According to HSE06, V₂MoSe₄Te₂ in No. 156 has a net spin moment of 0.23 μB per atom.
At the r2SCAN level, InCuGaF₆ in No. 149 shows a crystal density of 4.852 g/cm3, an average distance from each atom to its closest neighbor of 1.996 Å, an a of 5.359 Å, a c-axis lattice parameter of 4.982 Å and a mean distance d_avg of the 6 nearest atoms from the Cu site of 2.145 Å.
According to SevenNet-l3i5 (machine-learned potential), Fe5MnNi6 in Immm has a lowest q = 0 optical phonon frequency ν_opt (minus sign if imaginary) of 93.62 cm⁻¹.
In experiments on Mo2N (I41/amd), the volume is 11.76 Å³/atom (diffraction). At the r2SCAN-L level, dimolybdenum nitride in No. 136 shows a mean atomic volume of 12.5 Å³ per atom.
According to HSE06, CrTi₅MoN₇ in No. 160 has a calculated bandgap energy of 0.00 eV.
At the PBEsol level, calcium ferrite-type CaAl2O4 in Pnma shows a hole effective mass (harmonic mean over directions) of 1.277 m₀.
At the TM level, Sr₂PtGe in No. 160 (remark: doubtful: the cell isn't fully relaxed) shows a mean atomic volume of 33.1 Å³ per atom.
When CuCNS (P63mc) is measured, the band gap is 3.6 eV. According to TPSSh, CuCNS in P63mc has a calculated bandgap energy of 2.86 eV.
According to r2SCAN, BaCuSO in Pmmm (-1.5% uniaxial strain along [001]) has an electronic DOS in a window of about ±0.2 eV centered on the Fermi energy of 0.342 states/eV per atom and an average Fermi velocity of 4.903 10⁵ m/s.
According to r2SCAN, RbNaAg₂Te₂ in No. 164 has a mean atomic volume of 29.8 Å³ per atom.
According to r2SCAN, Co₃AsO₈ in No. 166 (under an applied pressure of 5 GPa) (remark: doubtful: the average over energy may be far from the value at the Fermi level itself, and can even change the other way) has an electronic DOS in a window of about ±0.4 eV centered on the Fermi energy of 0.504 states/eV per atom.
At the r2SCAN+rVV10 level, HfMo₃Se₂Te₆ in No. 156 shows a formation energy of -0.52 eV per atom.
At the HSE06 level, CoAgCu₆ in No. 25 shows a net spin moment of 0.00 μB per atom.
At the PBEsol level, U₃ReO₁₂ in No. 229 (+2.25% equibiaxial strain in (110), other strain components zero) shows a largest atomic spin magnetic moment of 0.209 μB, a strain energy per atom of 17.63 meV/atom and an average in-plane normal stress (+ tensile, − compressive) of 6.830 GPa.
At the LDA level, magnesium sulphide in No. 186 (starting from the P63mc structure) shows a calculated smallest valence-to-conduction band gap at the same k-point of 3.206 eV.
At the r2SCAN level, Cs₄Ag₂PAs in No. 38 (biaxial ε∥ = -0.8%, (100) plane) shows a hole effective mass (harmonic mean over directions) of 1.113 m₀, a strain energy per atom of 0.567 meV/atom and an average in-plane normal stress (+ tensile, − compressive) of -0.285 GPa.
According to TM, ZrPt₂Se₆ in No. 12 (biaxial ε∥ = -1.2%, (001) plane) (remark: doubtful) has an electron effective mass m* of 0.45 m₀.
According to HSE06, Cs₂CaSnO₄ in No. 1 has a formation energy of -1.81 eV per atom.
According to PBEsol, Co4Ga3Al in R-3m (at 3 GPa) has an electronic DOS in a window of about ±0.2 eV centered on the Fermi energy of 0.630 states/eV per atom.
At the HSE06 level, Be₂SnPbAs₄ in No. 82 (under an applied pressure of 4 GPa) shows a calculated smallest valence-to-conduction band gap at the same k-point of 0.865 eV.
At the PET-OMat-S (machine-learned potential) level, ZnLi₂SiTe₄ in No. 121 shows a mean atomic volume of 29.5 Å³ per atom.
At the r2SCAN level, Zr₃Fe₂Cu in No. 65 shows an a of 4.542 Å, a unit cell dimension b of 13.58 Å, a c-axis lattice parameter of 3.154 Å, a crystal density of 7.664 g/cm3 and an average distance from each atom to its closest neighbor of 2.730 Å.
At the AM05 level, Mn₃FeV₂Al₂ in No. 69 (remark: doubtful) shows an electronic DOS in a window of about ±0.2 eV centered on the Fermi energy of 0.745 states/eV per atom, a near-EF spin polarization of -78.45 % and a largest atomic spin magnetic moment of 1.269 μB.
According to rev-vdW-DF2, TaRe3S5Te3 in Pm has a formation energy of -0.47 eV per atom.
At the LDA level, AIS in No. 156 (at the lattice parameters of AgInSe₂) shows an average Fermi velocity of 2.787 10⁵ m/s.
According to WC, WCrPd4 in P4/mmm (remark: not the ground state; doubtful) has an electronic DOS in a window of about ±0.2 eV centered on the Fermi energy of 0.959 states/eV per atom.
At the HSE06 level, MgCdTe₂ in No. 38 (+3% strain along [010], no Poisson relaxation) shows a calculated smallest valence-to-conduction band gap at the same k-point of 2.066 eV, a median energy of optical transitions of 5.540 eV, a strain energy per atom of 2.868 meV/atom and a uniaxial stress (tension positive) of 0.909 GPa.
At the r2SCAN level, Sr₄GaSi₃ in No. 25 (under uniaxial strain of -0.5% in the [001] direction) shows an electronic DOS in a window of about ±0.2 eV centered on the Fermi energy of 0.264 states/eV per atom, a strain energy per atom of 0.173 meV/atom and a uniaxial stress (tension positive) of -0.341 GPa.
According to r2SCAN, HfZr₇C₄As in No. 160 has a single-crystal elastic constant C33 of 185.7 GPa, a single-crystal elastic constant C44 of 62.24 GPa, a Poisson's ratio (Voigt–Reuss–Hill average) of 0.237, a polycrystalline longitudinal sound velocity of 5.945 km s⁻¹, a transverse acoustic velocity vT in polycrystalline form of 3.489 km s⁻¹ and a Debye temperature ΘD from the average sound velocity of 441.9 K.
At the r2SCAN+D3(BJ)-ATM level, Mo₃W₅ in No. 229 shows an electronic DOS in a window of about ±0.2 eV centered on the Fermi energy of 0.475 states/eV per atom.
At the r2SCAN0 level, Ag₂CdSiSe₃Te in No. 8 shows a calculated bandgap energy of 2.06 eV.
At the PET-MAD-S 1.6 (machine-learned potential) level, Ru₂B₃ in No. 194 (biaxial ε∥ = -1%, (112̄0) plane) shows a strain energy per atom of 4.011 meV/atom and an average in-plane normal stress (+ tensile, − compressive) of -6.856 GPa.